crystal & symmetry & case & theory & remark & result & experiment \\
\hline
nickel(II) oxide & R-3m & substitutional gold on the nickel site (Au_Ni), 1 out of 14 & LAK & doubtful: it includes the strain energy of another functional's geometry & ΔE_sub 5.23 eV & - \\
GaAl5N6 & P31m & neutral N vacancy (site 1 of 3), 36-atom cell & LDA & doubtful: the moment doesn't fit the electron count, so bands are partly filled on this k-mesh & total spin moment ms of the cell 0.775 μ_B; maximum atom-resolved spin moment 0.256 μ_B & - \\
wurtzite aluminum antimonide & P63mc & - & PET-OMAD-S (machine-learned potential) & - & V/N 29.1 Å³ per atom & AlSb (F-43m): volume 28.86 Å³/atom (diffraction) \\
PtBi2 & I4/mmm & (100) surface, 8.5 Å film & PBE & - & density of states N(E) averaged over approximately EF ± 0.2 eV 0.557 states/eV per atom & - \\
Janus PtSSe & P3m1 & sheet, 3 layers & PBEsol & - & work function Φ 5.60 eV & - \\
Ga5N2As3 & Cm & neutral helium at an interstitial site (He_i), 30-atom host supercell, chemical potentials taken from the elemental phases & r2SCAN & - & formation energy 1.16 eV & - \\
copper(I) oxide & Pn-3m & substitutional phosphorus on the oxygen site (P_O), 1 out of 8 & PBEsol+D3(BJ) & doubtful: it includes the strain energy of another functional's geometry & ΔE_sub 2.54 eV & - \\
AlGa2AsSb2 & Imm2 & (010)-oriented surface, 8.6 Å thick layer & PET-OMat-S+D3(BJ) (machine-learned potential) & - & γ_surf 0.71 J m⁻² & - \\
WC-type tantalum carbide & P-6m2 & substitutional titanium on the tantalum site (Ti_Ta), 1 out of 18 & LDA & - & ΔE_sub 0.21 eV & - \\
Sn2GeSiO8 & Cmm2 & neutral silicon antisite on the germanium site (Si_Ge), 48-atom host supercell, chemical potentials taken from the elemental phases & PBEsol & doubtful & formation energy -2.61 eV & - \\
GaScN2 & R-3m & (10-10)-oriented surface, 5.4 Å thick layer & r2SCAN & - & electron affinity 2.44 eV & - \\
WMoSe4 & Pmmn & sheet, 1 layer & MACE-MPA-0+D3(BJ) (machine-learned potential) & - & cleaving energy 0.48 J m⁻² & - \\